Calculated properties

Compound & Space group & Case & Functional & Remark & Result & lab value \\
\hline
gamma-InSe & - & +3% uniaxial strain along [0001] & r2SCAN+D3(BJ)-ATM & - & ΔE vs. the undeformed cell 1.808 meV atom⁻¹; uniaxial stress (+ tensile, − compressive) 0.600 GPa & - \\
SiO$_{2}$ & P2$_{1}$3, #198 & -2.4% uniaxial strain along [110] & PBEsol & - & mean atomic volume 15 Å³/atom & unstrained SiO2 (P213): volume 15.29 Å³/atom (diffraction) \\
SbVC2 & - & sheet, +1.2% biaxial strain in its plane & PBE & - & ΔE vs. the undeformed cell 4.241 meV atom⁻¹; mean normal membrane stress (tension positive) 2.535 N/m & - \\
AlNbHfC & P6$_{3}$mc, #186 & - & MACE-MPA-0 (machine-learned potential) & - & energy per atom referenced to the P-3m1 atomic arrangement 17.93 meV atom⁻¹ & - \\
In$_{3}$Sb & Pmm2, #25 & - & LDA & - & lattice constant a 3.111 Å; length of lattice vector b 5.359 Å; unit cell dimension c 6.079 Å; ρ$_{calc}$ 7.638 g/cm3; mean distance to the closest neighbouring atom 3.111 Å; shortest In–neighbor distance in the first coordination shell 3.111 Å & - \\
VRbCl$_{3}$ & P6$_{3}$/mmc, #194 & +0.75% biaxial strain in the (0001) plane & MACE-MPA-0 (machine-learned potential) & - & mean atomic volume 27 Å³/atom & unstrained VRbCl3 (P63/mmc): volume 25.77 Å³/atom (diffraction) \\
K$_{4}$PCl & R-3m, #166 & - & LDA & doubtful: it relaxed to a cell whose proportions differ from the given one's by over 8% & bulk modulus 16 GPa & - \\
Hf$_{2}$AlKO$_{6}$ & P4/mmm, #123 & - & MACE-MPA-0 (machine-learned potential) & without LO-TO splitting & top zone-centre optical mode 818 1/cm & - \\